{"formula": "CaCu2SiTe4", "sg": "I-42m", "xc": "hybrid DFT (HSE06)", "computed smallest direct gap [eV]": 2.235}
{"formula": "Al2SSe2", "sg": "C2/m", "xc": "HSE06+D3(BJ)", "computed smallest direct gap [eV]": 2.926}
{"formula": "Sr2HfO4", "sg": "Pbam", "case": "+3% biaxial strain in the (001) plane, other dimensions held", "xc": "hybrid DFT (HSE06)", "computed smallest direct gap [eV]": 4.928, "energy relative to the unstrained cell [meV/atom]": 21.58, "mean in-plane stress, positive in tension [GPa]": 7.178}
{"formula": "Cu2O", "sg": "Pn-3m", "case": "+3% strain along [110], no Poisson relaxation", "xc": "B3LYP", "computed smallest direct gap [eV]": 2.404, "experiment": "unstrained Cu2O (Pn-3m): band gap = 2.1 eV (direct)"}
{"formula": "Mg2P4PbSi", "sg": "I-4", "xc": "TASK", "computed smallest direct gap [eV]": 1.820}
{"formula": "half-Heusler TiCoSb", "sg": "F-43m", "case": "+1.5% biaxial strain in the (001) plane", "xc": "GW (G0W0@PBE)", "computed smallest direct gap [eV]": 2.012}
{"formula": "beta-Mo2O8Zr", "xc": "hybrid DFT (HSE06)", "computed smallest direct gap [eV]": 4.457}
{"formula": "AlNaS2", "sg": "I-42d", "xc": "DFT (r2SCAN)", "computed smallest direct gap [eV]": 4.356}
{"formula": "β-F2Kr", "xc": "hybrid DFT (HSE06)", "computed smallest direct gap [eV]": 5.042}
{"formula": "InGa5Sb6", "sg": "R3", "case": "+1% biaxial strain in the (0001) plane", "xc": "hybrid DFT (HSE06)", "computed smallest direct gap [eV]": 0.399, "energy relative to the unstrained cell [meV/atom]": 1.981, "mean in-plane stress, positive in tension [GPa]": 1.187}
{"formula": "KTaO3", "sg": "Pm-3m", "case": "-1.2% uniaxial strain along [001]", "xc": "PBEsol0", "computed smallest direct gap [eV]": 4.873, "experiment": "unstrained KTaO3 (Pm-3m): smallest direct gap = 4.15 eV (295 K, spectroscopic ellipsometry)"}
{"formula": "PSn", "sg": "C2/m", "xc": "r²SCAN+rVV10", "computed smallest direct gap [eV]": 0.470}
{"formula": "PtS", "sg": "P4_2/mmc", "xc": "MS-PBEl", "computed smallest direct gap [eV]": 0.658, "experiment": "band gap = 0.64 eV (thermal gap)"}
{"formula": "Cs2I4Se", "sg": "I4/mmm", "xc": "DD-RSH-CAM", "computed smallest direct gap [eV]": 3.638}
{"formula": "InRb2S4Sc", "sg": "P-3m1", "xc": "DFT (LDA)", "computed smallest direct gap [eV]": 1.980}
{"formula": "ordered Cd0.5Zn0.5S0.75Se0.25", "sg": "Cmm2", "case": "uniaxial strain ε = +1.2% along [010]", "xc": "r²SCAN0", "computed smallest direct gap [eV]": 3.162}
{"formula": "In3N7Sc3Y", "sg": "R3m", "xc": "r²SCAN0", "computed smallest direct gap [eV]": 4.070}
{"formula": "InN6Y5", "sg": "P2/m", "xc": "hybrid DFT (HSE06)", "computed smallest direct gap [eV]": 1.620}
{"formula": "ordered Hf0.5Ti0.5S2", "sg": "P-3m1", "case": "+3.6% (0001) biaxial strain", "xc": "HSE06+D3(BJ)", "computed smallest direct gap [eV]": 1.092}
{"formula": "Br2Cl4Fr2NaSc", "sg": "I4/mmm", "case": "same cell size and shape as Fr2AgScBr2Cl4", "xc": "PBE0", "computed smallest direct gap [eV]": 5.816}
{"formula": "Cs2HgClBr3", "sg": "Immm", "case": "+1% biaxial strain in the (100) plane", "xc": "DD-r²SCANH", "computed smallest direct gap [eV]": 4.322}
{"formula": "ordered ZnS0.25Te0.75", "sg": "Cm", "xc": "DFT (r2SCAN)", "computed smallest direct gap [eV]": 1.280}
{"formula": "ordered Mg0.5Hg0.5S", "sg": "R-3m", "case": "-0.5% (0001) biaxial strain", "xc": "hybrid DFT (HSE06)", "computed smallest direct gap [eV]": 2.994}
{"formula": "GeO6Y2Zn", "sg": "R-3", "xc": "BLYP", "computed smallest direct gap [eV]": 3.070}
{"formula": "CuO3Ta", "sg": "C2/m", "xc": "hybrid DFT (HSE06)", "computed smallest direct gap [eV]": 2.928, "experiment": "CuO3Ta (R-3c): band gap = 2.23 eV (powder, diffuse reflectance)"}
{"formula": "HfO3Zn", "sg": "R3c", "case": "+1.5% strain along [1-100], no Poisson relaxation", "xc": "DFT-PBEsol", "computed smallest direct gap [eV]": 3.418}
{"formula": "Cl3Li7O2", "sg": "I4/mmm", "xc": "DD-r²SCANH", "computed smallest direct gap [eV]": 8.568}
{"formula": "F3Sb", "sg": "Ama2", "case": "at 1.5 gigapascals", "xc": "rVV10", "remark": "doubtful: it relaxed to a cell whose proportions differ from the given one's by over 8%", "computed smallest direct gap [eV]": 4.725}
{"formula": "Li4Sb2Sr", "sg": "R-3m", "xc": "r²SCAN+D3(BJ)", "computed smallest direct gap [eV]": 1.945}
{"formula": "ordered W0.25Mo0.75S2", "sg": "P-6m2", "case": "sheared by +2.25% between the [1-100] and [0001] axes", "xc": "GFN1-xTB (tight binding)", "remark": "doubtful: it relaxed to a cell whose proportions differ from the given one's by over 8%", "computed smallest direct gap [eV]": 0.888}
{"formula": "LiAg2SbS4", "sg": "I-4", "xc": "PBEsol+D3(BJ)", "computed smallest direct gap [eV]": 0.836}
{"formula": "Bi2O6W", "sg": "Aea2", "case": "uniaxial strain ε = -2.25% along [010]", "xc": "evGW0@r²SCAN", "computed smallest direct gap [eV]": 3.686}